Na2PtSe2 (#36), uniaxial [010] strain of +1.2%
functional: DFT-LDA
volume: 21.2 Å3/atom

GaNbF6 (#225)
functional: AM05
softest optical mode frequency at q = 0 (negative if unstable): 26.67 1/cm

V6CN2 (#162)
functional: DFT (r2SCAN)
DOS within ~0.2 eV of EF: 0.488 states/eV per atom

Be2CdZnO4 (#156)
functional: GAM
remark: doubtful
mean high-frequency relative permittivity: 4.408
polarization-averaged long-wavelength refractive index: 2.100

LiAg2NbSe3S (#8)
functional: optB88-vdW
harmonic mean of the directional hole effective masses: 0.807 m₀
mixing enthalpy with respect to P-42m LiAg2NbSe4 and P-42m LiAg2NbS4: -2.416 meV/atom

Sr2Cr3As2O2 (#119), (001) in-plane biaxial strain of -2%
functional: DFT (PBEsol)
softest optical mode frequency at q = 0 (negative if unstable): 47.66 1/cm

SrCaW2O8 (#82)
functional: DFT (r2SCAN)
remark: doubtful
average electron effective mass: 3.31 m₀

Rb2AsBr5 (#107)
functional: SCAN+rVV10
average electron effective mass: 0.63 m₀

Au4PdSn3 (Pmm2)
functional: DFT (PBEsol)
volume: 21.2 Å3/atom

Rb2TlI3 (#71), (001) in-plane biaxial strain of +1.5%
functional: HISS+SOC
calculated VBM–CBM gap: 3.80 eV

MoMn2Al (#225), (001) in-plane biaxial strain of -3%
functional: DFT (PBEsol)
volume: 12.0 Å3/atom

LiLaS2 (#166)
functional: PBE0-1/3
calculated lowest direct bandgap: 4.956 eV

In2AlGaTe4 (#121)
functional: hybrid DFT (HSE06)
E_form: -0.43 eV/atom

TiMoN (P31m)
functional: DFT (PBEsol)
intrinsic resistivity at 300 K: 43.1 μΩ·cm

MgPd3Pt2 (#164), in the MgPd3Ag2 lattice
functional: DFT (PBEsol)
remark: without LO-TO splitting
highest Γ-point phonon frequency: 260 1/cm

Pt3Pd3Ag3AlIn2 (#35)
functional: hybrid DFT (HSE06)
DOS within ~0.4 eV of EF: 0.244 states/eV per atom

SrRhAl6 (#123)
functional: DFT (r2SCAN)
DOS within ~0.2 eV of EF: 0.336 states/eV per atom

YNi3Ag2 (P6/mmm)
functional: BEEF-vdW
E_form: -0.07 eV/atom

Mn2FeGa (F-43m), -3% biaxial strain in the (001) plane
functional: hybrid DFT (HSE06)
remark: doubtful
volume: 15.7 Å3/atom

Cd6S5Se (P3m1)
functional: hybrid DFT (HSE06)
calculated VBM–CBM gap: 1.74 eV

Y2AuIn (#123)
functional: DFT (PBEsol)
bulk modulus B0: 77 GPa

CdHg3H4Br4 (P1)
functional: DFT (PBEsol)
highest Gamma-point phonon wavenumber of the calculated cell: 4222 1/cm

Cu2ZnGeS2Se2 (#42)
functional: OFR2
calculated lowest direct bandgap: 0.171 eV
experimental value: Cu2ZnGeS2Se2 (alloy, I-4): band gap = 1.69 eV (film, external quantum efficiency edge)

α-cobalt (#194), uniaxial [1-100] strain of +2%
functional: DFT (PBEsol)
softest optical mode frequency at q = 0 (negative if unstable): 160.7 1/cm